Compound & Symmetry & System & measured & Theory & Remark & Result \\
\hline
Gd4IrSn & F-43m & - & - & PBE+U & - & largest spin moment on one atom 7.090 μB \\
copper(I) chromite & C2/m & uniaxial strain ∥ [001]: +2.4%, transverse dimensions constant & CuCrO2 (R-3m): ordered moment 2.8 μB (for Cr, give or take 0.2, the largest moment of an elliptical helix, at 5 K, by neutron diffraction, on a single crystal) & LDA+U & - & largest spin moment on one atom 2.856 μB \\
Ba1 Cu1 Gd1 Se3 & Cmcm & - & - & PBE+U & - & largest spin moment on one atom 6.870 μB \\
O3-sodium chromium oxide & R$\bar{3}$m & constrained to the NaMoO$_2$ lattice & - & PBEsol & - & largest spin moment on one atom 2.672 μB \\
Cr1 F2 O3 Re1 & P2$_1$/m & - & - & r2SCAN & - & largest spin moment on one atom 3.610 μB \\
SrCo2O3 & Cmmm & spins alternating (001) planes & - & PBE & doubtful & largest spin moment on one atom 1.586 μB \\
Cd1 Co1 Mn1 O4 & Pmmn & - & - & r2SCAN & - & largest spin moment on one atom 2.960 μB \\
Fe6 Ni1 Pd1 & P4/mmm & -3% isotropic strain within the (001) plane & - & PBEsol & - & largest spin moment on one atom 2.680 μB; energy relative to the unstrained cell 2.634 meV/atom; mean in-plane stress, positive in tension -0.702 GPa \\
Bi1 Mn1 O5 Sn1 & C2/m & - & - & r2SCAN & - & largest spin moment on one atom 1.720 μB \\
rhombohedral lanthanum iron oxide & R$\bar{3}$c & ferromagnetic configuration & LaFeO3 (orthorhombic perovskite, Pnma): ordered moment 3.9 μB (for Fe) & HSE03 & - & largest spin moment on one atom 4.245 μB \\
Mn2 Na3 O6 Pd1 & C2/m & - & - & PBE+U & - & largest spin moment on one atom 4.280 μB \\
B2 CuZr & - & - & - & revPBE & doubtful & largest spin moment on one atom 0.201 μB \\
Co3 F14 Sr4 & P$\bar{6}$2m & - & - & r2SCAN & - & largest spin moment on one atom 2.740 μB \\
hexagonal gadolinium sesquioxide & P$\bar{3}$m1 & - & - & r2SCAN & - & largest spin moment on one atom 6.753 μB \\
NiCO3 & R-3c & -1% uniaxial strain along [11-20] & NiCO3 (R-3c): ordered moment 1.9 μB (for Ni, at 4.5 K, by neutron diffraction, on a powder) & r2SCAN & - & largest spin moment on one atom 1.679 μB; energy relative to the unstrained cell 0.764 meV/atom; uniaxial stress, positive in tension -2.482 GPa \\
Cr1 Fe1 O3 & R3c & +2% biaxial strain parallel to (0001), zero out-of-plane strain & - & PBE & - & largest spin moment on one atom 3.692 μB; mean in-plane stress, positive in tension 8.796 GPa \\
Si3 Ta2 V3 & Ibam & - & - & PBE & - & largest spin moment on one atom 0.000 μB \\
zircon-type thulium orthovanadate & - & uniaxial strain ∥ [110]: +2%, transverse dimensions constant & - & PBE & - & largest spin moment on one atom 1.847 μB; energy relative to the unstrained cell 2.077 meV/atom; uniaxial stress, positive in tension 2.815 GPa \\
Cd1 Co1 O3 & C2/c & - & - & PBE & - & largest spin moment on one atom 0.905 μB \\
Cr1 Na1 S4 Te1 & P2/m & uniaxial strain ε = -4.5% along [010] & - & PBE & - & largest spin moment on one atom 2.825 μB; energy relative to the unstrained cell 14.53 meV/atom; uniaxial stress, positive in tension -4.335 GPa \\
MoGeO4 & Cmmm & - & - & r2SCAN & - & largest spin moment on one atom 1.340 μB \\
RuCrCl6 & - & sheet & - & r2SCAN & - & largest spin moment on one atom 2.879 μB \\
Co8 Fe3 Si5 & Pm$\bar{3}$m & - & - & PBE & - & largest spin moment on one atom 2.850 μB \\
Ni4Au2Ge7 & C2/m & - & - & PBE & - & largest spin moment on one atom 0.000 μB \\
HfVTi2O8 & P422 & - & - & PBEsol & - & largest spin moment on one atom 1.032 μB \\
Al1 Ga1 Mn4 O7 & P6$_3$/mmc & - & - & PBE+U & - & largest spin moment on one atom 4.550 μB \\
Au1 Fe1 O1 Te1 & Cmme & -2.25% biaxial strain parallel to (001), zero out-of-plane strain & - & PBE & - & largest spin moment on one atom 3.074 μB; energy relative to the unstrained cell 11.35 meV/atom; mean in-plane stress, positive in tension -4.467 GPa \\
manganese monoselenide & I$\bar{4}$m2 & - & - & LDA & - & largest spin moment on one atom 3.718 μB \\
Br4 Co1 Cr3 S4 & - & sheet & - & PBE+U & - & largest spin moment on one atom 3.103 μB \\
Ca3Ni3In & Pnma & - & - & PBE & - & largest spin moment on one atom 0.000 μB \\
KMnSb & P4/nmm & - & ordered moment 4.1 μB (powder, for Mn, 11 K, neutron diffraction) & LDA & - & largest spin moment on one atom 3.520 μB \\
Co1 H3 Pb1 & Cmcm & - & - & rev-vdW-DF2 & doubtful & largest spin moment on one atom 0.267 μB \\